Simulation summary

We ran LDA on HfZn3 in Pm-3m and found that its energy of formation is -0.21 eV per atom.
When Y3ScCu4Si4 in C2/m is calculated with BEEF-vdW, the energy of formation is -0.64 eV per atom.
We ran HSE06 on ZrNb2C2 in R-3m (remark: doubtful: it includes the strain energy of another functional's geometry) and found that its energy of formation is -0.81 eV per atom.
When Mg2Zn3SSe4 in R3m is calculated with r²SCAN, the energy of formation is -1.10 eV per atom.
When Y2InSi in Amm2 is calculated with PBEsol, the energy of formation is -0.68 eV per atom.
When BaAl2AuZn in I4mm is calculated with vdW-DF-cx (remark: doubtful: it includes the strain energy of another functional's geometry), the energy of formation is -0.44 eV per atom.
When In2Ga3Al2Sb7 in R3m is calculated with SCAN+rVV10 (remark: doubtful: it includes the strain energy of another functional's geometry), the energy of formation is -0.13 eV per atom.
When ZrTaSe2Te2 in P3m1 is calculated with HSE06 (remark: doubtful: it includes the strain energy of another functional's geometry), the energy of formation is -0.93 eV per atom.
In the lab, GaN (P63mc) shows a formation enthalpy of -100 kJ/mol. We ran optB88-vdW on gallium(III) nitride in P4_2/mnm (remark: doubtful: it includes the strain energy of another functional's geometry) and found that its energy of formation is -0.49 eV per atom.
When Mg4Co in I4/m is calculated with SevenNet-l3i5 (machine-learned potential), the energy of formation is 0.07 eV per atom.
We ran MACE-MPA-0 (machine-learned potential) on SrLuO4 in Cm and found that its energy of formation is -2.54 eV per atom.
We ran PBEsol+D3(BJ) on CsKCaH4 in I4mm and found that its energy of formation is -0.41 eV per atom.
We ran TM on TiNbC2 in R3m and found that its energy of formation is -0.62 eV per atom.
When InGaV2O8 in C2/m is calculated with r²SCAN, the energy of formation is -2.31 eV per atom.
When In2Al3As3P2 in Imm2 is calculated with vdW-DF-cx (remark: doubtful: it includes the strain energy of another functional's geometry), the energy of formation is -0.37 eV per atom.
When CrAg3Te4 in P-43m is calculated with BLYP (remark: doubtful: it includes the strain energy of another functional's geometry), the energy of formation is -0.09 eV per atom.